[B3LYP] tetragonal BaTiO3 (P4mm): computed energy gap = 3.65 eV [experiment: band gap 3.3 eV (n-type)]
[PBE0] orpiment (arsenic(III) sulfide): computed energy gap = 3.83 eV [experiment: band gap 2.5 eV (monoclinic)]
[B3LYP] low-temperature germanium(IV) sulfide (Fdd2, orthorhombic) (remark: it relaxed far from the starting structure): computed energy gap = 3.54 eV [experiment: GeS2 (phase not stated): band gap 3.4 eV]
[G0W0 from r2SCAN+U with spin-orbit coupling] cubic cesium sodium iron chloride, at the r2SCAN+U+rVV10 geometry: computed energy gap = 4.29 eV [experiment: band gap 2.48 eV (cubic ordered double perovskite, single crystal, 90 K, optical absorption)]